compound, symmetry, expt., method, result
As2Co4Mg, P4_2/mnm, -, r²SCAN, site moments (Co) 1.36 μB
Mn2O8V3, C2/m, -, r²SCAN+U, electron mass (along c) 2.9 m_e; electron mass (along b) 26 m_e
La3YTe6, Pnnm, -, r²SCAN+rVV10, nearest neighbours (Y–Te) 2.93 Å; nearest neighbours (La–Te) 3.16 Å
MgRhAu, Cm, -, r²SCAN, resistivity times mean free path along worst axis 14.3 ×10⁻¹⁶ Ω m²
Zn2Zr5, C2/c, -, r²SCAN, formation energy -0.13 eV/atom
InPt9Sn2, P4/mmm, -, r²SCAN, shear modulus 71.7 GPa; Young's modulus 194 GPa; Poisson ratio 0.35; density 18 g/cm³; hydrostatic bulk modulus 222 GPa; universal anisotropy index 0.15
magnesium sulphate, F-43m, MgSO4 (Cmcm): bulk modulus 64.11 GPa (neutron powder diffraction to 6.4 GPa at room temperature); MgSO4 (orthorhombic): density 2.908 g/cm³ (calculated crystallographic density), r²SCAN, shear modulus 13.5 GPa; Young's modulus 38.0 GPa; Poisson ratio 0.41; density 1.68 g/cm³; hydrostatic bulk modulus 67.5 GPa; universal anisotropy index 1.6
V3(PO4)4, P21/c, -, r²SCAN+U shifted to the HSE06 gap, calculated onset above band gap 0.18 eV; onset of direct absorption at 10 per μm 4.10 eV; direct absorption at 589 nm 0.00 per μm; efficiency of an ideal solar cell 0.5 μm thick by direct absorption 8.1 %
Ag3Ga2Zn6, C2/m, -, r²SCAN, colour CIELAB (L*) 92; colour CIELAB (a*) 0.00; colour CIELAB (b*) 0.00; colour CIELAB (C*) 0.00
CaTiPt2Zn, I-4m2, -, r²SCAN, nearest neighbours (Pt–Zn) 2.57 Å; nearest neighbours (Ti–Pt) 2.57 Å; nearest neighbours (Ca–Pt) 3.15 Å
Fe9La2Y, R-3m, -, r²SCAN, nearest neighbours (Fe–Fe) 2.47 Å; nearest neighbours (Y–Fe) 3.01 Å; nearest neighbours (La–Fe) 3.06 Å
Ca2Ga3InPt2, Cm, -, r²SCAN, field gradient Vzz (In) 7.73 ×10²¹ V/m²; field gradient's asymmetry (In) 0.66; quadrupole coupling size (In) 144 MHz; highest NQR line (In) 23.2 MHz